Simulation summary

compound & space group & case & functional & remark & result & experiment \\
\hline
lithium oxide (Li$_2$O) & Fm$\bar{3}$m, #225 & (311)-oriented surface, d$_{slab}$ = 5.5 Å & HISS & - & VBM depth below vacuum 5.0 eV & - \\
wurtzite magnesium telluride & - & Ge$_\text{Te}$ defect, site fraction 1/18 & PBE0 & doubtful: differences from other cells or methods may come from unequal k-meshes, smearings or other settings & calculated largest energy gap near the Fermi level 1.540 eV; calculated E$_{gap}$ (HOMO-LUMO) 1.540 eV & undoped MgTe (β, wurtzite, P63mc): band gap 3.49 eV (direct) \\
lanthanum tungsten oxide (La$_2$WO$_6$) & P2$_1$/c, #14 & - & HSE06 & - & calculated largest energy gap near the Fermi level 4.811 eV; calculated E$_{gap}$ (HOMO-LUMO) 4.811 eV & - \\
copper antimony disulfide (CuSbS$_2$) & C2/c, #15 & - & r2SCAN & doubtful: it relaxed to a cell whose proportions differ from the given one's by over 8% & calculated lowest direct bandgap 0.465 eV & CuSbS2 (orthorhombic chalcostibite, Pnma): smallest direct gap 1.41 eV (powder, UV-VIS-NIR diffuse reflectance) \\
beta-LiSn & I41/amd & - & PBEsol & - & N(E) within ~0.4 eV of E$_F$ 0.285 states/eV per atom & - \\
Ag-In compound Ag$_3$In & Pmmn, #59 & (100)-oriented surface, d$_{slab}$ = 9.4 Å & LDA & - & work function 4.8 eV & - \\
Ca3Ag2Zn & P4/mmm & - & LDA & doubtful: it includes the strain energy of another functional's geometry & enthalpy of formation -0.3 eV atom⁻¹ & - \\
MgPt8 & I4/mmm & (110) surface, 11.7 Å film & r2SCAN & - & average nearest-neighbor distance 2.723 Å; geometric slab thickness excluding atomic radii 9.704 Å; separation of the closest pair of atoms 2.695 Å & - \\
magnesium hafnium titanium nitride (Mg$_3$Hf$_2$TiN$_6$) & C2/m, #12 & (100)-oriented surface, d$_{slab}$ = 19.8 Å & optB86b-vdW & - & VBM depth below vacuum 4.1 eV & - \\
MgPt2Pd8 & P-1 & neutral Pd-on-Pt antisite, 33-atom cell & r2SCAN & - & N(E) within ~0.4 eV of E$_F$ 1.239 states/eV per atom & - \\
HZO (HfZrO$_4$) & I4$_1$md, #109 & Bi$_\text{Hf}$ defect, site fraction 1/4 & HSE06 & - & length of lattice vector a 7.224 Å; unit-cell parameter c 10.53 Å; average nearest-neighbor distance at the 4-coordinate dopant site 2.172 Å; ΔV/V (per-atom volumes) 3.137 % & - \\
Ti2Mo5CrN8 & P3m1 & - & LDA & doubtful: it includes the strain energy of another functional's geometry & enthalpy of formation -1.1 eV atom⁻¹ & - \\
rubidium beryllium iodide (RbBeI$_3$) & C2/m, #12 & - & PBEsol & - & volume per atom 38 A^3/atom & - \\
SrAg$_2$GeSi & I4mm, #107 & - & LDA & - & calculated energy gap 0.0 eV & - \\
Au-Ag-In compound Au$_4$Ag$_3$In$_2$ & C2/m, #12 & - & r2SCAN & - & N(E) within ~0.2 eV of E$_F$ 0.283 states/eV per atom & - \\
Hf$_2$AlN MAX phase(10$\bar{1}$0) surface & - & d$_{slab}$ = 13.7 Å & r2SCAN+SOC & - & N(E) within ~0.2 eV of E$_F$ 0.525 states/eV per atom & - \\
copper silver oxide (Cu$_3$AgO$_4$) & Fmmm, #69 & - & PBEsol & - & compression modulus 151 GPa & - \\
Ga$_2$AlBAs$_4$ & Cm, #8 & - & LDA & - & calculated energy gap 0.5 eV & - \\
strontium chromium fluoride (SrCrF$_5$) & C2/c, #15 & V$_\text{F}$[0] defect (site 1 of 3), 28-atom simulation cell, with respect to the elemental phases & r2SCAN+rVV10 & - & E$_{form}$ 5.6 eV & - \\
tin telluride (Sn$_5$Te$_6$) & C2/m, #12 & I$_\text{Te}$ defect (site 1 of 2), site fraction 1/18 & PBEsol & - & substitution energy E$_{sub}$ -0.7 eV & - \\
Sc-Hf-Mo compound ScHfMo$_4$ & F$\bar{4}$3m, #216 & Mo$_\text{Hf}$[0] defect, 24-atom simulation cell, with respect to the elemental phases & r2SCAN+D3(BJ)-ATM+SOC & - & E$_{form}$ 1.1 eV & - \\
Ag3Cu7 & P4/mmm & (101) surface, 11.2 Å film & HSE06 & - & N(E) within ~0.2 eV of E$_F$ 0.201 states/eV per atom & - \\
InGa2Al2P5 & I-4m2 & - & PBEsol & - & enthalpy of formation -0.4 eV atom⁻¹ & - \\
Hf2Nb2CN2 & Imm2 & (100) surface, 11.0 Å film & PBEsol & - & work function 3.2 eV & - \\